TmAu2 (space group I4/mmm) | SCAN | E_form: -1.09 eV atom⁻¹
1T-vanadium diselenide | revTPSS | lattice constant a: 3.313 Å | unit cell dimension c: 6.347 Å [experiment: a = 3.36 Å (CdI2 type)]
NaI (space group Fm-3m) | DFT-PBE | E_form: -1.28 eV atom⁻¹ [experiment: formation enthalpy -288 kJ/mol, or -1.49 eV/atom (298 K)]
anti-CdI2-type tantalum hemicarbide | RPBE | lattice constant a: 3.136 Å | unit cell dimension c: 4.984 Å [experiment: a = 3.1, c = 4.93 Å (hexagonal)]
rock-salt europium telluride (space group Fm3̄m, cubic) | RPBE (remark: the same as without the splitting, since it is a metal in RPBE) | NAC-corrected ω_max at Γ: 97.7 cm-1 [experiment: EuTe (phase not stated): zone-centre LO phonon 145 cm⁻¹ (1.8 K, resonant Raman scattering)]
Na3Li(SO4)2·6H2O (space group R3c) | revPBE | lattice constant a: 8.739 Å | unit cell dimension c: 31.452 Å [experiment: a = 8.44, c = 30.19 Å]
Li2B4O7 (space group I41cd) | HSE06+D3 | elastic stiffness constant C33: 47.5 GPa | elastic stiffness constant C44: 58.8 GPa | elastic stiffness constant C66: 59.1 GPa [experiment: C33 56.8 GPa (tetragonal (4mm), single crystal), C44 58.5 GPa (tetragonal (4mm), single crystal), C66 46.7 GPa (tetragonal (4mm), single crystal)]
ytterbium hexaboride (space group Pm3̄m, cubic) | revPBE+D3 | net magnetic moment μ: 0.00 μB per atom
Co3O4 (space group Fd-3m) | DFT-r2SCAN | E_form: -1.37 eV atom⁻¹ [experiment: formation enthalpy -210 kcal/mol (spinel, 298 K)]
Cs₂Ba₃(P₂O₇)₂ (space group P2₁2₁2₁, orthorhombic) | DFT (LDA) | average volume per atom: 16.6 Å³/atom [experiment: volume 17.60 Å³/atom (296 K, diffraction)]
zinc-blende GaN (space group F-43m) | optB86b-vdW | average volume per atom: 11.6 Å³/atom [experiment: GaN (P63mc): volume 11.52 Å³/atom (diffraction)]
Sr₂SnSe₅ (space group P2₁2₁2, orthorhombic) | DFT-r2SCAN | lattice constant a: 12.171 Å | b-axis length: 16.725 Å | unit cell dimension c: 8.693 Å [experiment: a = 12.057, b = 16.583, c = 8.639 Å (293 K, diffraction, on the paper's own axes)]